PtCuAl (P3m1, trigonal) by WC -> DOS within ~0.2 eV of E<sub>F</sub> 0.453 states/eV per atom, Fermi velocity averaged over the Fermi surface 6.851 10⁵ m/s
TiTaMo4 (P2/m) by revPBE -> DOS within ~0.2 eV of E<sub>F</sub> 0.796 states/eV per atom
TiCrN<sub>2</sub> (P3m1, trigonal), +1.5% [0001] uniaxial strain, lateral dimensions fixed by vdW-DF-cx -> DOS within ~0.2 eV of E<sub>F</sub> 0.659 states/eV per atom, Fermi velocity averaged over the Fermi surface 3.344 10⁵ m/s, spin polarisation near the Fermi level -16.88 %, maximum local spin moment 2.138 μ_B
TaSiC<sub>2</sub> (P3m1, trigonal) by revPBE -> DOS within ~0.2 eV of E<sub>F</sub> 0.277 states/eV per atom
NbS<sub>2</sub> (P-3m1, trigonal) by LDA -> DOS within ~0.2 eV of E<sub>F</sub> 0.537 states/eV per atom, Fermi velocity averaged over the Fermi surface 4.908 10⁵ m/s
MoPtNiAl3 (Amm2) by PBEsol -> DOS within ~0.2 eV of E<sub>F</sub> 0.677 states/eV per atom
PtPdGeSi (Pmc2<sub>1</sub>, orthorhombic) by PBEsol -> DOS within ~0.2 eV of E<sub>F</sub> 0.254 states/eV per atom
CdSb (P4/mmm) by SCAN -> DOS within ~0.2 eV of E<sub>F</sub> 0.452 states/eV per atom
YbNiSb half-Heusler, (001) biaxial strain, ε<sub>∥</sub> = +2.4%, ε<sub>⊥</sub> = 0 by PBEsol -> DOS within ~0.2 eV of E<sub>F</sub> 1.015 states/eV per atom, Fermi velocity averaged over the Fermi surface 3.067 10⁵ m/s, strain energy 13.98 meV atom⁻¹, mean in-plane stress σ<sub>∥</sub> (positive = tensile) 4.346 GPa
Ba2CoMoO6 (Fm-3m), +2% biaxial strain in the (001) plane, other dimensions held by PBEsol -> DOS within ~0.2 eV of E<sub>F</sub> 0.445 states/eV per atom, spin polarisation near the Fermi level -99.99 %, maximum local spin moment 2.561 μ_B, strain energy 8.783 meV atom⁻¹, mean in-plane stress σ<sub>∥</sub> (positive = tensile) 5.664 GPa; vs lab value: unstrained Ba2CoMoO6 (Fm-3m): ordered moment = 2 μB (for Co, 4 K, neutron diffraction)
BaCuNiSb<sub>2</sub> (I-4m2, tetragonal) by PBE -> DOS within ~0.2 eV of E<sub>F</sub> 0.420 states/eV per atom
La2RuInO6 (I4/m) by r²SCAN -> DOS within ~0.2 eV of E<sub>F</sub> 0.439 states/eV per atom, spin polarisation near the Fermi level -100 %, maximum local spin moment 0.806 μ_B
TiHfCO (R3m, rhombohedral) by PBEsol -> DOS within ~0.2 eV of E<sub>F</sub> 0.349 states/eV per atom, Fermi velocity averaged over the Fermi surface 5.442 10⁵ m/s, orientationally averaged unscreened plasma frequency 5.546 eV, bare in-plane plasma frequency ω<sub>p</sub>,ab 6.317 eV, Drude plasma energy ħω_p along the c axis 3.531 eV, orientationally averaged ρλ figure of merit 10.76 10⁻¹⁶ Ω m²
SrPtAs (P6<sub>3</sub>/mmc, hexagonal), ε_[1-100] = -3.6%, uniaxial by r²SCAN -> DOS within ~0.2 eV of E<sub>F</sub> 0.535 states/eV per atom, strain energy 10.36 meV atom⁻¹, uniaxial stress (tension positive) -4.090 GPa
ScNb<sub>3</sub> (P2/m, monoclinic), ε_[100] = -3%, uniaxial by r²SCAN -> DOS within ~0.2 eV of E<sub>F</sub> 1.210 states/eV per atom
IrPd<sub>3</sub>Si<sub>4</sub> (Pm, monoclinic), ε_[001] = -1.5%, uniaxial by PBE -> DOS within ~0.2 eV of E<sub>F</sub> 0.236 states/eV per atom, strain energy 1.659 meV atom⁻¹, uniaxial stress (tension positive) -2.390 GPa
face-centered cubic Au, -2.25% equibiaxial strain in (001) by PBE+D3(BJ) -> DOS within ~0.2 eV of E<sub>F</sub> 0.282 states/eV per atom, Fermi velocity averaged over the Fermi surface 13.56 10⁵ m/s, mean in-plane stress σ<sub>∥</sub> (positive = tensile) -2.154 GPa
Cr<sub>3</sub>CN<sub>2</sub> (Immm, orthorhombic) by PBE -> DOS within ~0.2 eV of E<sub>F</sub> 0.814 states/eV per atom, spin polarisation near the Fermi level 41.74 %, maximum local spin moment 1.516 μ_B
rock-salt HfN (Fm-3m, cubic), (001) biaxial strain, ε<sub>∥</sub> = +2.25%, ε<sub>⊥</sub> = 0 by PBE -> DOS within ~0.2 eV of E<sub>F</sub> 0.329 states/eV per atom, Fermi velocity averaged over the Fermi surface 10.10 10⁵ m/s, strain energy 23.47 meV atom⁻¹, mean in-plane stress σ<sub>∥</sub> (positive = tensile) 13.26 GPa
A15 V<sub>3</sub>Ga, NSP calculation by r²SCAN -> DOS within ~0.2 eV of E<sub>F</sub> 1.718 states/eV per atom, ΔE with respect to the FM-initialized state 13.47 meV per V atom
ordered NbAs<sub>0.5</sub>P<sub>0.5</sub> (Imm2, orthorhombic), +1.5% [001] uniaxial strain, lateral dimensions fixed by RPBE (remark: doubtful) -> DOS within ~0.2 eV of E<sub>F</sub> 0.182 states/eV per atom
LuReNiAl (F-43m), +3.6% biaxial strain in the (001) plane by PBEsol -> DOS within ~0.2 eV of E<sub>F</sub> 0.836 states/eV per atom, strain energy 20.46 meV atom⁻¹, mean in-plane stress σ<sub>∥</sub> (positive = tensile) 6.237 GPa
L10 NiFe (P4/mmm), +1% biaxial strain in the (001) plane, other dimensions held by r²SCAN -> DOS within ~0.2 eV of E<sub>F</sub> 0.646 states/eV per atom, Fermi velocity averaged over the Fermi surface 4.735 10⁵ m/s, spin polarisation near the Fermi level -54.73 %, maximum local spin moment 2.947 μ_B, strain energy 2.184 meV atom⁻¹, mean in-plane stress σ<sub>∥</sub> (positive = tensile) 3.820 GPa; vs lab value: unstrained Fe0.5Ni0.5 (alloy, Fm-3m): ordered moment = 2.54 μB (single crystal, for Fe, 300 K, disordered, neutron scattering)
SnSi2 (I4/mmm) by MS2 -> DOS within ~0.2 eV of E<sub>F</sub> 0.449 states/eV per atom
Cd<sub>2</sub>Au<sub>2</sub>O<sub>5</sub> (P-3m1, trigonal) by LDA -> DOS within ~0.2 eV of E<sub>F</sub> 0.578 states/eV per atom
TaPBr (P-6m2, hexagonal) by LDA (remark: doubtful) -> DOS within ~0.2 eV of E<sub>F</sub> 0.297 states/eV per atom
Ba<sub>2</sub>Hf<sub>2</sub>P<sub>3</sub>Br<sub>3</sub> (P-6m2, hexagonal), constrained to the Ba<sub>2</sub>Hf<sub>2</sub>P<sub>3</sub>Cl<sub>3</sub> lattice by PBE -> DOS within ~0.2 eV of E<sub>F</sub> 0.233 states/eV per atom
PdNiPb (P4/nmm, tetragonal) by r²SCAN -> DOS within ~0.2 eV of E<sub>F</sub> 0.524 states/eV per atom
MnCo<sub>4</sub>Ni<sub>3</sub> (P-4m2, tetragonal) by RPBE -> DOS within ~0.2 eV of E<sub>F</sub> 1.078 states/eV per atom, spin polarisation near the Fermi level -38.93 %, maximum local spin moment 2.924 μ_B
BaMnPSb (I4/mmm, tetragonal) by revPBE (remark: doubtful) -> DOS within ~0.2 eV of E<sub>F</sub> 0.355 states/eV per atom
Ti (Fm-3m, cubic) by PBE -> DOS within ~0.2 eV of E<sub>F</sub> 1.727 states/eV per atom, Fermi velocity averaged over the Fermi surface 3.377 10⁵ m/s
rock-salt TiN (Fm-3m, cubic), +1.6% equibiaxial strain in (111) by SCAN -> DOS within ~0.2 eV of E<sub>F</sub> 0.408 states/eV per atom, Fermi velocity averaged over the Fermi surface 7.237 10⁵ m/s